[r2SCAN+U+rVV10] CrOF (space group Pmmn): cell volume per atom = 10.7 Å^3/atom
[r2SCAN] FeGa (space group Pm-3m), no spin: cell volume per atom = 11.6 Å^3/atom; vs measured: FeGa (R-3m): volume = 13.33 Å³/atom (diffraction)